Calculated properties

compound  space group  system  functional  remark  result  lab value
C14H4S12  P-1, #2  +3% uniaxial strain along [010], other dimensions held  M06-HF  doubtful: the cells may differ in a second way, such as a distortion that only some of them made, so their differences needn't come from the stated change  computed VBM–CBM gap 7.13 eV  -
Ba2Mg6In  P-3m1, #164  -  HSE06 hybrid DFT  -  V/N 30.7 Å^3/atom  -
CsCuBr3  I4/mmm  +2.4% uniaxial strain along [001]  MACE-MPA-0 (machine-learned potential)  -  V/N 33.6 Å^3/atom  unstrained CsCuBr3 (C2221): volume = 30.98 Å³/atom (diffraction)
Ba2ZnWO6  R-3m  -  DFT (PBEsol)  -  formation energy from the elements -2.54 eV per atom  -
BaLa2Nb2O9  I4/mmm, #139  -  vdW-DF  doubtful: it includes the strain energy of another functional's geometry  formation energy from the elements -3.39 eV per atom  -
C18H10Cl2O2S2  P-1, #2  -  r2SCAN+D3(BJ)  -  computed VBM–CBM gap 1.42 eV  optical gap = 2.08 eV (295 K, optical spectroscopy)
ordered NbRuGe0.5Si0.5  Pmc2_1, #26  -  PET-OMat-S (machine-learned potential)  -  Voigt–Reuss–Hill shear modulus 76.97 GPa; Young's modulus (Voigt–Reuss–Hill average) 205.9 GPa; isotropic Poisson ratio (VRH) 0.338; vL (polycrystal) 5.980 km/s; transverse wave speed cT in a polycrystalline solid 2.961 km/s; elastic-constant Debye temperature TD 397.7 K  -
NiAs-type MgTe  P63/mmc  +3% biaxial strain in the (0001) plane  TASK  -  directional harmonic mean hole mass ⟨1/mh*⟩⁻¹ 0.377 m₀  -